Computed values

In experiments on unstrained Ni3Sn4 (C2/m), the volume is 17.86 Å³/atom (diffraction). PET-OMat-S (machine-learned potential) predicts that Ni3Sn4 (C2/m) (-2% isotropic strain within the (100) plane) has a mean atomic volume of 17.9 Å^3/atom.

SevenNet-l3i5+D3(BJ) (machine-learned potential) gives AlB5N6 (P-6m2) a mean atomic volume of 11.1 Å^3/atom.

Experiment gives unstrained SiC (P3m1) a volume of 10.35 Å³/atom (diffraction). PET-OMat-S (machine-learned potential) gives 14H-SiC (+1.5% isotropic strain within the (10-10) plane) a mean atomic volume of 10.8 Å^3/atom.

r²SCAN predicts that HfWN (P31m) (+2.4% isotropic strain within the (11-20) plane) has a mean atomic volume of 13.8 Å^3/atom.

Experiment gives ZrSiO4 (I41/amd) a volume of 10.94 Å³/atom (diffraction). PBEsol gives ZrSiO4 (P321) a mean atomic volume of 20.4 Å^3/atom.

PBEsol predicts that RuPdNi2Ge4 (Pm) (+1% isotropic strain within the (001) plane) has a mean atomic volume of 14.3 Å^3/atom.

MACE-MPA-0 (machine-learned potential) gives ZnCdSn2O6 (R3) (external pressure of 10 GPa) a mean atomic volume of 11.9 Å^3/atom.

PET-OMat-S (machine-learned potential) predicts that HfZrWMo3 (R3m) (+3% isotropic strain within the (0001) plane) has a mean atomic volume of 18.9 Å^3/atom.